At the SevenNet-l3i5 (machine-learned potential) level, Al8P4SbAs3 (R3m) shows a bulk modulus K of 67 GPa.
At the PBE level, the (001) face of ZrTa₂Si₆ (C222, no. 21) (6.7 Å thin film) shows a surface energy σ of 2.34 J/m2.
At the PBE level, a neutral Si-on-Co antisite defect in IrCoSi₂ (P2₁, no. 4) (vs. pure elements, 32 atoms/cell) shows a formation energy E_f of 3.53 eV.
At the PBEsol level, a neutral P-on-Cr antisite defect in WCr₂P₃ (P6̄m2, no. 187) (supercell of 24 atoms) shows an average outward breathing displacement of the defect's nearest neighbours of 0.051 Å and a largest host-atom relaxation distance of 0.112 Å.
At the PBE level, Mn substituting for W (site 2 of 3) in WGeSi (Amm2) (8.33% Mn) shows a DOS within ~0.4 eV of EF of 0.230 states/eV per atom, a spin polarization around the Fermi energy of 9.96 %, a cell spin magnetic moment of 0.792 μ_B and a highest spin moment of any atom of 0.924 μ_B.
According to PBE, a neutral Cu interstitial in CaF2 (Fm-3m) (24-atom cell) has a cell spin magnetic moment of 1 μ_B and a highest spin moment of any atom of 0.403 μ_B.
At the PBE level, the (112̄0) face of ZnSnBi₂ (R3m, no. 160) (4.7 Å thin film) shows a surface energy σ of 0.29 J/m2.
When W0.5Mo0.5SSe (alloy, P63/mmc) is measured, the optical gap is 1.74 eV (nanostructure, UV-Vis absorbance). At the HSE06@PBE level, ordered W₀.₅Mo₀.₅SSe (P6̄m2, no. 187) shows a calculated largest eigenvalue gap in the neighborhood of the Fermi level of 1.323 eV and a calculated electronic gap between occupied and empty levels of 1.323 eV.
According to PBEsol, ordered Mg₀.₂₅Zn₀.₅Cd₀.₂₅O (Pm, no. 6) (remark: doubtful) has a static εr of 9.2.
According to RPBE, a film, in (101̄0) orientation, of Sc₂AlN₃ (roughly 8 Å in thickness, a {211} face of the cubic parent, outermost scandium substituted with lutetium) has a calculated lowest direct band-gap energy E_dir of 0.554 eV.
According to r2SCAN, NbWTe4 (Cm) (remark: doubtful: it includes the strain energy of another functional's geometry) has an E_f of -0.29 eV atom⁻¹.
According to HSE06@PBE, ordered CdS₀.₅Se₀.₅ (P3m1, no. 156) has a calculated largest eigenvalue gap in the neighborhood of the Fermi level of 1.453 eV and a calculated electronic gap between occupied and empty levels of 1.453 eV.
At the LDA level, B₂SbP (P4̄m2, no. 115) shows a max. Γ phonon freq. (computed cell) of 733.6 cm-1.
At the MACE-MPA-0 (machine-learned potential) level, Zn4Te2SeS (P-42m) shows a G_VRH of 22.54 GPa, a Young's modulus (Voigt–Reuss–Hill average) of 58.97 GPa, a max. Γ phonon freq. (computed cell) of 242.6 cm-1, an excess enthalpy over a mechanical mixture of P4̄3m Zn₄Te₃Se and P4̄3m Zn₄SeS₃ of 33.12 meV per atom, an isotropic Poisson ratio (VRH) of 0.308 and a polycrystalline longitudinal elastic wave velocity vl of 4.011 km s⁻¹.
At the PBE level, a neutral vacancy (site 2 of 3) in open-framework Si (Si24) (vs. pure elements, 36 atoms/cell) shows a formation energy E_f of 3.84 eV.
At the PBE level, the (010) face of orthorhombic ZnSiN₂ (Pna2₁, no. 33) (12.6 Å thin film) shows an average nearest-neighbor distance of 1.802 Å, a height difference between the highest and lowest nuclei in the film of 11.51 Å and a shortest nearest-neighbor distance of 1.663 Å.
In experiments on Ru (P63/mmc), the longitudinal speed of sound is 6728 m/s (polycrystal, 293 K) and the Debye temperature is 600 K (0 K). In experiments on Ru (hcp, P63/mmc), the Poisson's ratio is 0.25 and the transverse speed of sound is 3740 m/s. According to r2SCAN, Ru (Fm3̄m, no. 225) has an isotropic Poisson ratio (VRH) of 0.253, a polycrystalline longitudinal elastic wave velocity vl of 6.938 km s⁻¹, a polycrystalline shear wave velocity of 3.992 km s⁻¹ and a θD from elastic constants of 553.5 K.
According to LDA, In3Al2GaN6 (P31m) has a max. Γ phonon freq. (computed cell) of 717.6 cm-1, an excess enthalpy over a mechanical mixture of P3m1 InAlN₂ and P3m1 InGaN₂ of -0.685 meV per atom, a hole effective mass (harmonic mean over directions) of 0.388 mₑ, a G_VRH of 77.29 GPa, a Young's modulus (Voigt–Reuss–Hill average) of 201.3 GPa and an isotropic Poisson ratio (VRH) of 0.302.
At the Stillinger-Weber (force field) level, ordered CdS₀.₆Se₀.₂Te₀.₂ (R3m, no. 160) shows an atomic volume of 27.0 A^3/atom.
According to SevenNet-l3i5 (machine-learned potential), the (010) face of YCN (C2/m, no. 12) (9.3 Å thin film) has a surface energy σ of 1.02 J/m2.
At the PBEsol level, a substitutional Y impurity at the Ba site in Ba₃Ac (P6₃/mmc, no. 194) (1 of 18 replaced) shows a DOS within ~0.4 eV of EF of 1.670 states/eV per atom.
According to PW91, the (100) face of K₄IrO₄ (I4/m, no. 87) (7.8 Å thin film) has an electron affinity of 0.93 eV.
At the BLYP level, ordered Hf₀.₂₅Ti₀.₇₅O₂ (C222, no. 21) shows a calculated largest eigenvalue gap in the neighborhood of the Fermi level of 2.328 eV and a calculated electronic gap between occupied and empty levels of 2.328 eV.
At the PBE level, neutral interstitial Al in AlAs (supercell of 32 atoms) shows a largest host-atom relaxation distance of 0.152 Å.
According to PBE, Mg4PbP2As2 (P4/mmm) (remark: doubtful) has a DOS within ~0.4 eV of EF of 0.479 states/eV per atom.
When undoped Ba2ScSbO6 (Fm-3m) is measured, the band gap is 4.2 eV (powder, diffuse reflectance). At the PBE level, neutral interstitial O in Ba₂ScSbO₆ (P4/mmm, no. 123) (supercell of 40 atoms) shows a calculated largest eigenvalue gap in the neighborhood of the Fermi level of 0.872 eV and a calculated electronic gap between occupied and empty levels of 0.872 eV.
According to PBE, FeNi5Ga2N2 (I4/mmm) has an E_f of -0.14 eV atom⁻¹.
At the r2SCAN level, KNa₂SbS₄ (I4̄2m, no. 121) (remark: doubtful: the cell and its end members may not have kept one structure) shows an excess enthalpy over a mechanical mixture of I4̄3m Na₃SbS₄ and I4̄3m K₃SbS₄ of -6.275 meV per atom.
At the PBEsol+D3(BJ) level, a free-standing 2D crystal of ordered GaSe₀.₅S₀.₅ (remark: doubtful) shows a VBM depth below vacuum of 5.99 eV.
According to PBE, the (101̄0) face of hexagonal CdTe (P6₃mc, no. 186) (3.9 Å thin film) (remark: doubtful: it includes the strain energy of another functional's geometry) has a surface energy σ of 0.14 J/m2.
At the PBE level, SrHfZnCd₃Sb₄ (Pm, no. 6) shows a DOS within ~0.4 eV of EF of 0.366 states/eV per atom.
According to r2SCAN, the (101̄0) face of NiCuSb₂ (P3̄m1, no. 164) (10.5 Å thin film) has a DOS within ~0.2 eV of EF of 0.442 states/eV per atom.